Li4Cr3Mn3O12 in F222 by r2SCAN => max. atomic spin moment m<sub>s</sub> 3.420 Bohr magnetons
N<sub>2</sub>TaW in Pmm2, no. 25 by rev-vdW-DF2 => average DOS within approximately ±0.2 eV of the Fermi level 0.397 states/eV per atom, mean magnitude of the group velocity on the Fermi surface 5.098 10⁵ m/s
O<sub>4</sub>RuV in Cmmm, no. 65, under uniaxial strain of -2.4% in the [001] direction by PBE => cell volume per atom 10 Å³/atom
ordered W<sub>0.75</sub>Mo<sub>0.25</sub>S<sub>0.75</sub>Se<sub>1.25</sub> in P3m1, no. 156, -3.6% isotropic strain within the (0001) plane by PBE+D3(BJ) => electron effective mass 0.48 m0
PbSi<sub>7</sub> in I-42m, no. 121 by PBE => D<sub>calc</sub> 3.737 g/cm3, ⟨d<sub>NN</sub>⟩ 2.403 angstrom, cell parameter a 5.643 angstrom, length of lattice vector c 11.27 angstrom, average distance from the Pb site to its 4 nearest neighbors 2.639 angstrom
HfO<sub>8</sub>Si<sub>2</sub>W in Imm2, no. 44, +1% isotropic strain within the (001) plane by PET-OMat-S (machine-learned potential) => cell volume per atom 10 Å³/atom
BeLi<sub>2</sub>O<sub>4</sub>Si in C222<sub>1</sub>, no. 20, -1.5% isotropic strain within the (001) plane by PBE0@PBE => calculated bandgap 8.5 eV
h-BN in P63/mmc, at 2 GPa by GW (G0W0 from PBE) => calculated bandgap 4.5 eV; vs expt.: BN (hexagonal (α-BN), P63/mmc) at ambient pressure: band gap 6.0 eV (approximate)
S in P3<sub>1</sub>21, no. 152 by PBEsol => calculated bandgap 2.0 eV; vs expt.: S (Fddd): band gap 2.5 eV
ZrNbO4 in Pmc21 by PBE => E<sub>f</sub> -2.9 eV per atom
Co<sub>2</sub>Fe<sub>3</sub> in R-3m, no. 166 by PBE => cell volume per atom 12 Å³/atom
NbO<sub>2</sub> in I4<sub>1</sub>/a, no. 88 by PBEsol => calculated bandgap 0.1 eV; vs expt.: NbO2 (distorted rutile, body-centred tetragonal, I41/a): band gap 0.85 eV (film, optical absorption)
cubic LaO<sub>3</sub>Ti in Pm-3m, no. 221, -2.4% isotropic strain within the (001) plane by r²SCAN+rVV10 => cell volume per atom 12 Å³/atom; vs expt.: unstrained LaO3Ti (Pm-3m): volume 12.05 Å³/atom (diffraction)
S<sub>2</sub>SeTe<sub>3</sub>Zn<sub>6</sub> in P31m, no. 157, +0.8% isotropic strain within the (0001) plane by PET-OMat-S (machine-learned potential) => energy relative to the unstrained structure 1.089 meV/atom, ⟨σ<sub>∥</sub>⟩ (tension positive) 0.845 GPa
MoReSe<sub>4</sub> in P-6m2, no. 187, at p = 4.5 GPa by WC => average DOS within approximately ±0.2 eV of the Fermi level 0.503 states/eV per atom
B27 SiTi, under uniaxial strain of -2.4% in the [010] direction by PBE => average DOS within approximately ±0.2 eV of the Fermi level 0.342 states/eV per atom, energy relative to the unstrained structure 5.948 meV/atom, uniaxial stress (+ tensile, − compressive) -5.010 GPa
ordered Zr<sub>0.5</sub>Ti<sub>0.5</sub>Si in Pmn2<sub>1</sub>, no. 31 by MS2 => average DOS within approximately ±0.2 eV of the Fermi level 0.261 states/eV per atom
Bi<sub>2</sub>PbSe<sub>4</sub>, 2D sheet by HSE06+D3(BJ) => CBM depth below vacuum 4.9 eV
CuH<sub>3</sub>Sr in Pm-3m, no. 221 by PET-OMat-S (machine-learned potential) => cell volume per atom 11 Å³/atom
ordered Sn<sub>0.75</sub>Ge<sub>0.25</sub>O in Cm, no. 8 by GLLB-SC => calculated bandgap 2.6 eV
B2 ScAg in Pm-3m by PET-OMAD-S (machine-learned potential) => G<sub>Hill</sub> 32.17 GPa, Young's modulus E in the Hill approximation 85.75 GPa, stiffness matrix element C11 107.4 GPa, stiffness matrix element C12 74.56 GPa, stiffness matrix element C44 50.31 GPa, Poisson's ratio ν<sub>H</sub> in the Hill approximation 0.333
Er4Mn13B4 in Cmmm by PBE => cell volume per atom 15 Å³/atom
FeLaO<sub>3</sub> in Pm-3m, no. 221 by vdW-DF-C09 => average DOS within approximately ±0.2 eV of the Fermi level 0.477 states/eV per atom, spin polarisation in the vicinity of the Fermi level -64.06 %, max. atomic spin moment m<sub>s</sub> 2.425 Bohr magnetons; vs expt.: FeLaO3 (Pnma): ordered moment 4.6 μB (for Fe)
AuCl<sub>2</sub>Li in P4/mmm, no. 123 by PBE => E<sub>f</sub> -0.6 eV per atom
15R-CSi in R3m, no. 160, -0.5% isotropic strain within the (0001) plane by HSE06 => calculated bandgap 2.9 eV; vs expt.: unstrained CSi (15R, R3m): band gap 3.05 eV (indirect, exciton gap)
Cl<sub>3</sub>P<sub>3</sub>Sb<sub>2</sub>V<sub>2</sub> in Pmm2, no. 25 by PBE => magnetization M 0.4 μ_B/atom
alpha′-CoFe, +1% isotropic strain within the (001) plane by SevenNet-l3i5 (machine-learned potential) (remark: without LO-TO splitting) => highest-frequency Γ mode without LO–TO splitting 176 1/cm
AlB<sub>4</sub>N<sub>5</sub> in R3m, no. 160 by PBEsol => harmonic average of the effective mass of holes over crystal directions 0.982 m0
Ti2NI in P-6m2 by PBE => average DOS within approximately ±0.2 eV of the Fermi level 0.803 states/eV per atom, mean magnitude of the group velocity on the Fermi surface 2.223 10⁵ m/s
RuPt2Ni in P4/mmm by PET-OMAD-S (machine-learned potential) (remark: without LO-TO splitting) => highest-frequency Γ mode without LO–TO splitting 223 1/cm
trigonal I<sub>3</sub>Sb, +3% isotropic strain within the (0001) plane by LDA => calculated bandgap 1.9 eV; vs expt.: unstrained I3Sb (R-3): band gap 2.1 eV (single crystal, 295 K, optical absorption)
rock-salt CV by r2SCAN => average DOS within approximately ±0.2 eV of the Fermi level 0.540 states/eV per atom, mean magnitude of the group velocity on the Fermi surface 4.869 10⁵ m/s